Simulation summary

Ca3PBr3 (Pm-3m) (-0.5% [001] uniaxial strain) was studied in HSEsol, where its computed smallest direct gap equals 2.470 eV. Within LDA, Ag2B2SeTe3 (C2) (+1.5% (001) biaxial strain) is found to have a computed smallest direct gap of 0.932 eV. CaSc2ZrO6 (R3) was studied in HSE, where its computed smallest direct gap equals 6.193 eV. Within r2SCAN+rVV10, SBr (Aea2) (at 2 GPa) is found to have a computed smallest direct gap of 2.146 eV. Within LDA, stannite-type Cu2ZnSiTe4 (remark: doubtful: the gap is so narrow that the bands may be crossed or inverted) is found to have a computed smallest direct gap of 0.119 eV. As measured, it has a band gap of 1.47 eV (stannite, 300 K, direct). Within HSE, Sr4SnPbO8 (C2/m) (in the unit cell of Sr4TiSnO8) is found to have a computed smallest direct gap of 4.108 eV. BaPb3S4 (Cmmm) (+0.8% [010] uniaxial strain) was studied in HSE, where its computed smallest direct gap equals 1.395 eV. Within HSE, Ag2HfCl6 (R-3) is found to have a computed smallest direct gap of 4.613 eV. boron arsenide (R-3m) (in the unit cell of BP) was studied in HSE, where its computed smallest direct gap equals 3.273 eV. Experiment gives unstrained BAs (zinc blende, F-43m) a smallest direct gap of 4.12 eV (300 K, spectroscopic ellipsometry). Within GGA-PBEsol, Mg2TiO4 (C2/m) is found to have a computed smallest direct gap of 2.662 eV. Within DD-RSH-CAM, LuScB2O6 (R-3) is found to have a computed smallest direct gap of 9.107 eV. Sr2AlNbO6 (Fm-3m) (+1.5% uniaxial strain along [111]) was studied in r²SCAN, where its computed smallest direct gap equals 3.438 eV. Within LDA, ZrSn2S2Se4 (P3m1) (-2.4% uniaxial strain along [0001]) is found to have a computed smallest direct gap of 0.771 eV. Within MGGAC, ordered Si0.5Ge0.5 (P21) (-3% [100] uniaxial strain, lateral dimensions fixed) is found to have a computed smallest direct gap of 1.645 eV. Within MGGAC, Y2Sc2AlN5 (R-3m) is found to have a computed smallest direct gap of 1.843 eV. KMgAgTe2 (I-4m2) was studied in r2SCAN0, where its computed smallest direct gap equals 3.248 eV.